crystal, symmetry, case, functional, remark, result, measured
AgMg5Sn4, "P4/mmm, No. 123", -, r²SCAN, -, formation energy -0.09 eV per atom, -
Fe2MnPt, "I4/mmm, No. 139", -, PBEsol+SOC, not the ground state, net magnetic moment 2.15 μB per atom, -
Pb4CdTe5, -, "(100) film, about 8 Å thick ({322} on the underlying cubic axes), with S for the outermost Te", HISS, -, electron affinity 4.01 eV, -
C4Si2TaTi5, "P-3m1, No. 164", "hafnium at the titanium position (HfTi) (site 1 of 3), substitution level 1/20", GGA-PBEsol, -, density of states within about 0.4 eV of the Fermi level 0.313 states/eV per atom, -
La3FeC3, Cmcm, "(001) surface, 10.9 Å film", PBEsol+DMFT, -, theoretical band gap 0.00 eV, -
Al6Ni3Pt, "P3m1, No. 156", "(11-20) face, thickness t = 4.1 Å", HISS, -, density of states within about 0.2 eV of the Fermi level 0.511 states/eV per atom, -
LaRuNiGa2, P4/nmm, "(100) surface, 6.5 Å film", r²SCAN, -, work function 3.90 eV, -
AlO6Sr2Ti, "Fm-3m, No. 225", "yttrium at the strontium position (YSr), substitution level 1/8", GGA-PBEsol, -, density of states within about 0.4 eV of the Fermi level 0.392 states/eV per atom, -
KRhSe2, "P-3m1, No. 164", "(10-10) face, thickness t = 6.6 Å", r²SCAN, -, ionization potential 4.55 eV, -
AuLa2Rh2, "P4/mbm, No. 127", "(1 0 0) face, thickness t = 7.4 Å", GGA-PBEsol, -, density of states within about 0.2 eV of the Fermi level 0.621 states/eV per atom, -
Cs4S14Ti3, "C2/c, No. 15", "niobium at the titanium position (NbTi) (8-fold site), substitution level 1/6", LDA, -, net spin moment of the cell 1.001 μB; largest spin moment on one atom 0.341 μB, -
YZn2Ga2, P4/nmm, "neutral Ga vacancy (4-fold site), 30-atom cell, from the pure elements", HSE06, doubtful: it includes the strain energy of another functional's geometry, formation energy 1.12 eV, -
Co4Pt, "I4/m, No. 87", -, GGA-PBEsol, -, lattice constant a 5.658 Å; lattice constant c 3.580 Å; density 12.48 g/cm³; mean distance to the nearest neighbour 2.450 Å; shortest distance between two atoms 2.428 Å, -
AgIn5La6, "Cmmm, No. 65", "(0 1 0) face, thickness t = 8.2 Å", vdW-DF, -, work function 2.88 eV, -
CaIrO3-type GeMgO3, -, "iron at the germanium position (FeGe), x_Fe = 8.33%", HSE06, "doubtful: the run may have ended in a false, metastable or unconverged electronic or spin state", theoretical widest gap near the Fermi level 3.578 eV; theoretical gap between filled and empty levels 3.578 eV; net spin moment of the cell 2 μB; largest spin moment on one atom 1.883 μB, "undoped GeMgO3 (Pbca): optical gap 5.68 eV (polycrystal, 295 K, diffuse reflectance)"
θ-CuGa2, -, -, PET-MAD-S 1.6 (machine-learned potential), -, formation energy -0.10 eV per atom, -
stannite CdCu2Se4Sn, "I-42m, No. 121", "tellurium at the selenium position (TeSe), substitution level 1/16", HSE06, doubtful, theoretical widest gap near the Fermi level 0.609 eV, undoped CdCu2Se4Sn (I-42m): band gap 0.98 eV
AuNa2Rb3Sb2, "R-3m, No. 166", -, r²SCAN, -, formation energy -0.59 eV per atom, -
BH4Li phase III, -, "neutral copper interstitial defect (Cu_{i}), 48-atom supercell, elemental reference states", LDA, doubtful: it includes the strain energy of another functional's geometry, formation energy 2.66 eV, -
SnTa2V3, "P63/mmc, No. 194", "gallium at the tin position (Ga_{Sn}), x_Ga = 25%", GGA-PBEsol, -, density of states within about 0.4 eV of the Fermi level 1.089 states/eV per atom, -
Co8Mo, "I4/mmm, No. 139", -, rev-vdW-DF2, doubtful, net magnetic moment 0.95 μB per atom, -
B9PbRu8, "Cc, No. 9", intermediate pair configuration, HSE06, doubtful: it includes the strain energy of another functional's geometry, interaction energy of the pair (negative for attraction) 0.139 eV, -
Co3Ge4NiZr4, "I-42m, No. 121", -, SevenNet-0 (machine-learned potential), -, formation energy -0.72 eV per atom, -
Hf2N, "Pnnm, No. 58", "(0 1 0) face, thickness t = 8.2 Å", r2SCAN+D3(BJ)+SOC, -, density of states within about 0.2 eV of the Fermi level 0.771 states/eV per atom, -
Pd5Sn, "C2/m, No. 12", "(1 0 0) face, thickness t = 4.1 Å", HSEsol, doubtful: it includes the strain energy of another functional's geometry, surface energy 1.73 J/m², -
C2N2NiS2, "C2/m, No. 12", "gallium at the nickel position (GaNi), substitution level 1/4", LDA, -, net spin moment of the cell 5.002 μB; largest spin moment on one atom 1.128 μB, -
Hf5In3, Cmmm, -, r²SCAN, -, density of states within about 0.4 eV of the Fermi level 0.749 states/eV per atom, -
YC3O6H3, R3m, "Br substituting for O (2-fold site), 1 in 12", GGA-PBEsol, -, substitution energy 5.06 eV, -
AlPtTi, "P63/mmc, No. 194", -, r²SCAN, "doubtful: the k-mesh, or the interpolation on it, may be too coarse", lattice constant a 4.420 Å; lattice constant c 5.396 Å, "a = 4.393, c = 5.484 Å (single crystal, single-crystal X-ray diffraction)"
Ga3Ge2Y3Zn, "P-62m, No. 189", "(10-10) face, thickness t = 6.1 Å", GGA-PBEsol, -, work function 3.11 eV, -
AlSiTa4, "I422, No. 97", "(1 0 0) face, thickness t = 12.4 Å", HSE12s, doubtful: it includes the strain energy of another functional's geometry, surface energy 3.25 J/m², -
Ag4Mg6Y, "P-6m2, No. 187", "neutral magnesium-site vacancy (VMg) (4-fold site), simulation box of 33 atoms", r2SCAN+rVV10, -, density of states within about 0.4 eV of the Fermi level 0.410 states/eV per atom, -